{"compound": "monoclinic C₅FeO₅", "space_group": "No. 15", "system": "at 0.5 GPa", "method": "r2SCAN+rVV10", "electron band mass [m₀]": 3.60}
{"compound": "trigonal Zr₃TiC₂Sn₂", "space_group": "No. 156", "method": "WC", "formation energy from the elements [eV atom⁻¹]": -0.87}
{"compound": "scheelite strontium tungstate", "method": "M05", "calculated energy band gap [eV]": 7.17}
{"compound": "tetragonal CrPd₂Rh", "space_group": "No. 123", "method": "DFT-PBEsol", "density of states within about 0.2 eV of the Fermi energy [states/eV per atom]": 1.330, "Fermi velocity averaged over the Fermi surface [10⁵ m/s]": 2.921, "spin polarization around the Fermi energy [%]": 43.03, "maximum atom-resolved spin moment [μB]": 2.380}
{"compound": "orthorhombic Sc₄Bi₃Se", "space_group": "No. 65", "method": "DFT-PBEsol", "density of states within about 0.2 eV of the Fermi energy [states/eV per atom]": 0.397}
{"compound": "gupeiite (triiron silicide)", "system": "+2.4% [001] uniaxial strain", "method": "LDA (VWN)", "density of states within about 0.2 eV of the Fermi energy [states/eV per atom]": 1.064, "Fermi velocity averaged over the Fermi surface [10⁵ m/s]": 1.786, "spin polarization around the Fermi energy [%]": 27.96, "maximum atom-resolved spin moment [μB]": 2.408, "experiment": "unstrained Fe3Si (DO3, Fm-3m): ordered moment = 2.23 μB (for Fe, D site, 8 nearest Fe neighbours, neutron diffraction)"}
{"compound": "Ru4CoCu3Al8", "space_group": "Amm2", "method": "DFT (r2SCAN)", "formation energy from the elements [eV atom⁻¹]": -0.58}
{"compound": "hexagonal Ti₆CoGa₂", "space_group": "No. 189", "method": "MACE-MPA-0 (machine-learned potential)", "formation energy from the elements [eV atom⁻¹]": -0.37}
{"compound": "orthorhombic W₂VTaS₈", "space_group": "No. 44", "method": "DFT-PBEsol", "remark": "doubtful: it includes the strain energy of another functional's geometry", "formation energy from the elements [eV atom⁻¹]": -1.03}
{"compound": "trigonal Sc₂Hf₃N₄", "space_group": "No. 164", "method": "DFT-PBEsol", "atomic volume [Å³ per atom]": 12.5}
{"compound": "rhombohedral KSmO₂", "space_group": "No. 166", "method": "MACE-MPA-0 (machine-learned potential)", "atomic volume [Å³ per atom]": 17.7}
{"compound": "monoclinic Mn₂Hf₃Si₄", "space_group": "No. 12", "system": "(001)-plane biaxial strain: +0.75%", "method": "PET-OMAD-S (machine-learned potential)", "strain-induced change in total energy [meV per atom]": 1.797, "mean biaxial stress (tension positive) [GPa]": 2.511}
{"compound": "tetragonal TaCrAl₆", "space_group": "No. 123", "method": "DFT-PBEsol", "atomic volume [Å³ per atom]": 14.9}
{"compound": "tetragonal Ti₂Au₂AlTl", "space_group": "No. 115", "method": "PET-OMat-S (machine-learned potential)", "Hill-averaged shear modulus G_H [GPa]": 44.14, "VRH-averaged elastic modulus E [GPa]": 115.9, "elastic modulus C11 [GPa]": 167.5, "elastic modulus C12 [GPa]": 58.71, "elastic modulus C13 [GPa]": 81.67, "elastic modulus C33 [GPa]": 146.8}
{"compound": "hexagonal SbF₃ (antimony(III) fluoride)", "space_group": "No. 194", "method": "DFT (r2SCAN)", "atomic volume [Å³ per atom]": 12.1, "experiment": "SbF3 (Ama2): volume = 16.76 Å³/atom (diffraction)"}
{"compound": "orthorhombic PdHgIn₄", "space_group": "No. 74", "method": "DFT-PBEsol", "calculated energy band gap [eV]": 0.00}